First-principles data

| compound | space group | method | result | measured |
|---|---|---|---|---|
| double perovskite Cs2KBiF6 | - | HSE | theoretical bandgap 6.32 eV | - |
| Pd2Si | I4/mmm | r²SCAN | average volume per atom 15.3 Å³/atom | Pd2Si (P-62m): volume 13.94 Å³/atom (diffraction) |